Simulation summary

With optB88-vdW, we obtain for tetragonal Br$_{5}$CsPb$_{2}$ in I4/mcm, #140 an a-axis length of 8.531 Å and a cell length c of 14.940 Å. Measurements on Br5CsPb2 (I4/mcm) find a = 8.48, c = 15.25 Å (body-centered tetragonal, 300 K).

With DFT (r2SCAN), we obtain for B2 IrSc in Pm-3m, #221 an a-axis length of 3.212 Å. Experiment gives it a = 3.205 Å (CsCl type).

With AM05, we obtain for K$_{2}$PdSe$_{10}$ in Pbam, #55 an a-axis length of 8.461 Å, a b-axis lattice constant of 16.605 Å and a cell length c of 11.264 Å.

Calculations on NaCl-type INa with OFR2 yield an a-axis length of 6.379 Å. Measurements on INa (Fm-3m) find a = 6.473 Å (rocksalt, 298 K).

With DFT (PBE), we obtain for cotunnite-type Cl$_{2}$Sn in Pnma, #62 an a-axis length of 8.131 Å, a b-axis lattice constant of 4.297 Å and a cell length c of 10.617 Å. As measured, Cl2Sn (Pnma) has a = 7.793, b = 4.43, c = 9.207 Å (diffraction, on the paper's own axes).

Calculations on Heusler MnPd$_{2}$Sn with DFT (PBE) yield an a-axis length of 6.424 Å. As measured, it has a = 6.383 Å (polycrystal, X-ray diffraction).

Calculations on LaNi in Cmcm with vdW-DF-cx yield an a-axis length of 3.790 Å, a b-axis lattice constant of 10.645 Å and a cell length c of 4.320 Å. In the lab, it shows a = 3.907, b = 10.81, c = 4.396 Å (on the paper's own axes).

With DFT (PBE), we obtain for CsInTe2 in C2/c an a-axis length of 12.699 Å, a b-axis lattice constant of 12.699 Å, a cell length c of 18.455 Å and a β of 99.85 °.

With r2SCAN+D4, we obtain for Heusler Co$_{2}$FeGe an a-axis length of 5.688 Å. When Co2FeGe (Fm-3m) is measured, a = 5.743 Å (powder X-ray diffraction).

With hybrid DFT (HSE06), we obtain for zincblende InP in F-43m, #216 an a-axis length of 5.903 Å. In experiments on it, a = 5.87 Å (cubic, single crystal).

With LAK, we obtain for CdS$_{4}$Sc$_{2}$ in Fd-3m, #227 an a-axis length of 10.875 Å. In the lab, CdS4Sc2 (Fd-3m) shows a = 10.733 Å (spinel).

Calculations on AgIn$_{3}$K$_{2}$Se$_{6}$ in C2/c, #15 with vdW-DF-cx yield an a-axis length of 11.669 Å, a b-axis lattice constant of 11.665 Å, a cell length c of 21.408 Å and a β of 98.07 °.